Simulation summary

Calculations on rhombohedral PbSc2ZrO6 (space group R32) (under 16 GPa pressure) with HSEsol yield a calculated electronic band gap of 3.05 eV.
With PBEsol, we obtain for tetragonal La2CoIn5Ga5 (space group I-4m2) a calculated electronic band gap of 0.00 eV.
With LDA, we obtain for a two-dimensional structure of Cr4S3OBr4 a calculated electronic band gap of 0.24 eV.
With PBEsol, we obtain for Cd3InAlO6 (space group R3m) (remark: doubtful: the gap is so narrow that the bands may be crossed or inverted) a calculated electronic band gap of 0.06 eV.
Calculations on orthorhombic Y3TaO7 (space group Cmcm) (under 16 GPa pressure) with optB88-vdW yield a calculated electronic band gap of 3.43 eV.
When BaZr0.5Ti0.5O3 (alloy, Pm-3m) is measured, the band gap is 3.3 eV (diffuse reflectance). With PBE0, we obtain for tetragonal ordered BaZr0.5Ti0.5O3 (space group P4/mmm) a calculated electronic band gap of 4.48 eV.
Measurements on unstrained GeO2 (rutile, P42/mnm) find an optical gap of 5.35 eV (direct-allowed transition). Calculations on argutite (germanium oxide) (uniaxial strain ε = -0.75% along [001]) with GLLB-SC yield a calculated electronic band gap of 3.54 eV.
Experiment gives LiNbO3 (R3c) an optical gap of 3.8 eV (single crystal, approximate, absorption edge at 330 nm). With PBE0@PBE, we obtain for ferroelectric lithium metaniobate a calculated electronic band gap of 6.16 eV.
Calculations on monoclinic Y4O4SeTe (space group C2/m) (in the unit cell of Sb4O4SeTe) with optB88-vdW yield a calculated electronic band gap of 1.44 eV.
Experiment gives KLuS2 (R-3m) an optical gap of 4.03 eV (at room temperature, by photoluminescence excitation, on Eu-doped single-crystalline platelets). Calculations on rhombohedral potassium lutetium sulfide (KLuS2) (space group R-3m) with PBEsol yield a calculated electronic band gap of 2.10 eV.
With r²SCAN, we obtain for a two-dimensional structure of B2PN (in-plane ε_xx = ε_yy = -1.5%) a calculated electronic band gap of 1.91 eV.
When Al4C3 (R-3m) is measured, the band gap is 2.0 eV (approximate value). Calculations on rhombohedral tetraaluminium tricarbide (space group R-3m) with PW91 yield a calculated electronic band gap of 1.36 eV.